Crystal; Space group; Case; Theory; Atomic volume [Å³/atom]; expt.
gold(III) phosphate; P4/n; -; r2SCAN+D4; 13.5; -
Al3FeNbSc; P-3m1; -; r²SCAN; 16.0; -
PdSi9; R-3m; -; r²SCAN; 19.6; -
C3Ir2Ti4; P-3m1; -; r²SCAN; 11.8; -
AlO6W2; P42/mnm; -; SCAN; 10.2; -
Al3La5O18Ti3; C2/m; -; HSE06; 11.6; -
ordered HgIn0.5GaAl0.5S4; C2; -; r²SCAN; 23.8; -
SrCdAs2; Pnma; -; r2SCAN+rVV10; 24.9; -
Al3VO6; R3; -; r²SCAN; 8.9; -
AlCd2KO4; I-42m; -; r²SCAN; 14.4; -
AgAlBrI3; Pnma; -; r2SCAN+rVV10; 37.5; -
Ag15Al16BrS8Se24; P1; -; r2SCANh; 23.8; -
GaGeRhSr; Pnma; spin polarization neglected; r²SCAN; 21.1; -
Mo2CoAl3; P63/mmc; -; r²SCAN; 13.7; -
SiCH2; P3m1; -; r²SCAN; 10.5; -
delafossite silver nickel oxide; R-3m; -; PBEsol; 11.1; volume = 11.45 Å³/atom (diffraction)
Pb2GeO6; Pbcn; -; r²SCAN; 12.3; -
ordered GaSb0.25As0.75; P3m1; -; r2SCAN+rVV10; 23.9; -
Li3Co4Al5; P4/mmm; -; r²SCAN; 13.3; -
Zn18GaZr20N40; P1; -; r²SCAN; 12.4; -
Ba6CuK2Nb6O30Ta3; P2/m; -; r²SCAN; 15.3; -
trithorium tetranitride; I-43d; -; HSE06; 15.7; Th3N4 (R-3m): volume = 16.96 Å³/atom (diffraction)
Ga4Sb3Se4; P312; -; optB86b-vdW; 29.5; -
huebnerite manganese tungsten oxide; -; -; r2SCAN+U; 11.6; volume = 11.58 Å³/atom (diffraction)
Bi7Cu8GaP16Se48; C2; -; HSE06+D3; 23.1; -
CdInSbTe; Pmn21; -; r2SCAN+rVV10; 34.6; -
Ge4HfO10; C2/m; -; PBEsol; 10.6; -
CaMn2P2; P-3m1; -; r²SCAN; 19.4; -
AlBr7Se; Pc; -; r2SCAN+rVV10; 33.5; volume = 34.65 Å³/atom (diffraction)
copper(II) metavanadate; P-1; -; r2SCAN+U; 12.2; -
Cu16Ge7S32ThZn8; P-42m; -; r²SCAN; 18.9; -
Ge7SbTe6; R-3; -; r2SCAN+rVV10; 28.2; -